| formula | symmetry | case | functional | remark | result | experiment |
|---|---|---|---|---|---|---|
| AsAl2BN4 | Pm, monoclinic | - | PBE | - | hole mass (harmonic mean over directions) 1.287 m_e | - |
| Sc2AlN3 | Immm, orthorhombic | (001) biaxial strain, ε = +3% | r2SCAN | - | hole mass (harmonic mean over directions) 0.446 m_e; energy relative to the unstrained cell 28.36 meV/atom; mean in-plane stress, positive in tension 14.14 GPa | - |
| Pb6HgZnSe8 | P2/m, monoclinic | (001) biaxial strain, ε = +1.2% | PBE | - | hole mass (harmonic mean over directions) 0.313 m_e; energy relative to the unstrained cell 1.062 meV/atom; mean in-plane stress, positive in tension 0.506 GPa | - |
| SiO2 | P6222 | - | PBE | doubtful | hole mass (harmonic mean over directions) 3.024 m_e | - |
| SrGa2P2 | P63/mmc, hexagonal | - | PBE | doubtful: the gap is so narrow that the bands may be inverted | hole mass (harmonic mean over directions) 0.101 m_e | - |
| cubic perovskite rubidium lead trichloride | Pm-3m, cubic | - | GLLB-SC | - | hole mass (harmonic mean over directions) 0.232 m_e | - |
| Zr3Si3N8 | C2, monoclinic | - | GLLB-SC | doubtful | hole mass (harmonic mean over directions) 1.881 m_e | - |
| Ga5AlN6 | R3, rhombohedral | uniaxial ε_[0001] = +1%, ε⊥ = 0 | PBEsol+D3(BJ) | - | hole mass (harmonic mean over directions) 0.508 m_e | - |
| Zn4SSe2Te | Aem2 | - | PBEsol | - | hole mass (harmonic mean over directions) 0.238 m_e | - |
| CdI2-type hafnium(IV) sulfide | - | (0001) biaxial strain, ε = -1.5% | PBE+D3(BJ) | - | hole mass (harmonic mean over directions) 0.610 m_e; energy relative to the unstrained cell 6.030 meV/atom; mean in-plane stress, positive in tension -2.699 GPa | - |
| Pb2BiNbO6 | Amm2, orthorhombic | cell parameters taken from Ba2BiNbO6 | PBEsol | - | hole mass (harmonic mean over directions) 0.566 m_e | - |
| cubic potassium hexabromotellurate(IV) | - | - | r2SCAN | - | hole mass (harmonic mean over directions) 1.491 m_e | - |
| Na5AgTe3 | P-62m, hexagonal | - | PBEsol | doubtful | hole mass (harmonic mean over directions) 0.789 m_e | - |
| InSbSeTe2 | - | 2D sheet | PBEsol | - | hole mass (harmonic mean over directions) 0.300 m_e | - |
| anti-Ruddlesden–Popper Ba4As2O | I4/mmm, tetragonal | (100) biaxial strain, ε∥ = +2.4%, ε⊥ = 0 | PBEsol | - | hole mass (harmonic mean over directions) 0.267 m_e; mean in-plane stress, positive in tension 2.255 GPa | - |
| TaNbO5 | Pmc21, orthorhombic | (001) biaxial strain, ε∥ = -2.25%, ε⊥ = 0 | PBEsol | doubtful | hole mass (harmonic mean over directions) 4.396 m_e | - |
| Ge3Si3N8 | Pm | +2% uniaxial strain along [001], other dimensions held | PBE | doubtful | hole mass (harmonic mean over directions) 1.596 m_e; energy relative to the unstrained cell 4.637 meV/atom | - |
| InGa2P2As | I-4m2 | - | PBE | - | hole mass (harmonic mean over directions) 0.102 m_e | - |
| BaPbZr2O6 | Pmm2 | - | PBEsol | doubtful | hole mass (harmonic mean over directions) 1.738 m_e | - |
| LiFeF4 | I41/amd, tetragonal | under an applied pressure of 7.5 GPa | PBE | not the ground state; doubtful | hole mass (harmonic mean over directions) 2.323 m_e | - |
| ordered Hf0.25Zr0.75S2 | I-42m, tetragonal | - | GFN1-xTB (tight binding) | doubtful | hole mass (harmonic mean over directions) 1.105 m_e | - |
| Cr2O3 | R-3c | -0.5% biaxial strain in the (11-20) plane | PBEsol | doubtful | hole mass (harmonic mean over directions) 2.496 m_e | - |
| spinel cadmium thiochromite | Fd-3m, cubic | - | PBE | - | hole mass (harmonic mean over directions) 1.689 m_e; largest spin moment on one atom 2.721 μB | ordered moment 3 μB (normal cubic spinel, single crystal, for Cr, 2 K, SQUID magnetometry) |
| W2Mo2S7Se | Pm, monoclinic | under uniaxial strain of -2% in the [010] direction | PBE+D3(BJ) | - | hole mass (harmonic mean over directions) 0.758 m_e; energy relative to the unstrained cell 5.416 meV/atom; uniaxial stress, positive in tension -4.867 GPa | - |